First-principles data

Li3Ag3Sn2 (Pmm2)
functional: PET-OMAD-S (machine-learned potential)
lowest optical-branch frequency at the BZ center (negative for an imaginary mode): 76.97 cm^-1

N2ScY (Imma)
functional: DFT (PBEsol)
density: 5.257 g/cc
average nearest-neighbor distance ⟨d_NN⟩: 2.315 Å
a: 6.613 Å
cell length b: 9.357 Å
lattice parameter c: 6.611 Å

stannite Ag2S4SiZn
functional: SevenNet-0 (machine-learned potential)
cell volume per atom: 21.3 Å^3/atom

Sb2SnTe4, 2D sheet
functional: HSE03
theoretical band gap E_g: 0.68 eV

fluorite-type Al2Cu (Fm-3m)
functional: DFT (PBEsol)
cell volume per atom: 15.6 Å^3/atom
measured: Al2Cu (I4/mcm): volume = 14.96 Å³/atom (diffraction)

WMo (Cmmm), +1.5% uniaxial strain along [001]
functional: MACE-MPA-0 (machine-learned potential)
strain energy E_s: 3.613 meV/atom
uniaxial stress (+ tensile, − compressive): 4.836 GPa

PtCo7Ge7Si (Cm), -3% biaxial strain in the (010) plane, other dimensions held
functional: RPBE
remark: doubtful
electronic DOS in a window of about ±0.4 eV centered on the Fermi energy: 0.534 states/eV per atom

Ga2InP3 (I-4m2)
functional: r2SCAN meta-GGA
θ_D^el: 386.0 K

ordered YSc0.5In0.5N2 (R3m), (0001)-plane biaxial strain: -4.5%
functional: PET-MAD-S 1.6 (machine-learned potential)
cell volume per atom: 12.4 Å^3/atom

Al2NbTi (Pmmm), in the TiWAl2 lattice
functional: DFT-LDA
electronic DOS in a window of about ±0.2 eV centered on the Fermi energy: 0.668 states/eV per atom
mean Fermi velocity ⟨v_F⟩: 3.852 10⁵ m/s

S2W (P6_3/mmc), (0001)-plane biaxial strain: -2.4%
functional: MACE-MPA-0+D3(BJ) (machine-learned potential)
cell volume per atom: 17.4 Å^3/atom
measured: unstrained S2W (P63/mmc): volume = 17.68 Å³/atom (diffraction)

CsI (Fm-3m)
functional: DFT (PBE)
cell volume per atom: 60.7 Å^3/atom
measured: CsI (Pm-3m): volume = 47.62 Å³/atom (diffraction)

CNb2Si (Pmmn)
functional: MACE-MPA-0 (machine-learned potential)
cell volume per atom: 14.0 Å^3/atom

Ge3Hf3N16Si6 (P1)
functional: r2SCAN meta-GGA
theoretical minimum direct band gap: 3.448 eV

wurtzite MgTe (P63mc), +1.5% biaxial strain in the (10-10) plane
functional: PET-MAD-S 1.6 (machine-learned potential)
cell volume per atom: 34.3 Å^3/atom
measured: unstrained MgTe (P63mc): volume = 32.42 Å³/atom (diffraction)

MgBi (P-6m2)
functional: DFT (PBEsol)
electronic DOS in a window of about ±0.2 eV centered on the Fermi energy: 0.523 states/eV per atom
mean Fermi velocity ⟨v_F⟩: 10.14 10⁵ m/s

In2GaAlO6 (R3)
functional: DFT (PBE)
theoretical minimum direct band gap: 2.333 eV

Al6As5P (P3m1)
functional: PBEsol+D3(BJ)
electron effective mass: 0.32 m0

PdPt3Si4 (Pm)
functional: RPBE+SOC
electronic DOS in a window of about ±0.2 eV centered on the Fermi energy: 0.238 states/eV per atom

Mg2InSbO2 (I4/mmm), at 4 GPa
functional: DFT (PBEsol)
electronic DOS in a window of about ±0.2 eV centered on the Fermi energy: 0.154 states/eV per atom

CdO7PbSi2 (C2)
functional: r2SCAN meta-GGA
electron effective mass: 0.39 m0

ordered HgTe0.5S0.5 (Fmmm), at a pressure of 4 GPa
functional: PET-OMat-S (machine-learned potential)
cell volume per atom: 24.5 Å^3/atom

Ga2In3La3Tl (P-6)
functional: PET-OMAD-S (machine-learned potential)
incompressibility: 57 GPa

ordered In0.25Al0.75P (R3m)
functional: GW (G₀W₀@PBE)
theoretical minimum direct band gap: 2.671 eV

As4CsNi4Y (C2/m)
functional: DFT (PBE)
ΔE_f: -0.49 eV/atom

CuAu-ordered Ga0.5Al0.5As, -1.5% equibiaxial strain in (001), other strain components zero
functional: DFT-LDA
theoretical band gap E_g: 1.08 eV

trigonal Se (P3_221), -3.6% equibiaxial strain in (10-10), other strain components zero
functional: PBE+D3(BJ)
lowest optical-branch frequency at the BZ center (negative for an imaginary mode): 141.8 cm^-1

AgAs3Mg4 (P-6m2)
functional: PET-OMAD-S (machine-learned potential)
remark: without LO-TO splitting
top zone-centre optical mode: 321 cm^-1

LiScN2I2 (P21/c)
functional: DFT (PBEsol)
electronic DOS in a window of about ±0.4 eV centered on the Fermi energy: 0.339 states/eV per atom

GaO8Sc2SiY (Cm)
functional: MACE-MPA-0 (machine-learned potential)
remark: without LO-TO splitting
top zone-centre optical mode: 794 cm^-1

ClCrMgP (R3m)
functional: DFT-LDA
ΔE_f: -0.66 eV/atom

ordered LiCl0.75Br0.25 (Cmmm), under uniaxial strain of -2% in the [100] direction
functional: vdW-DF2
remark: without LO-TO splitting
top zone-centre optical mode: 410 cm^-1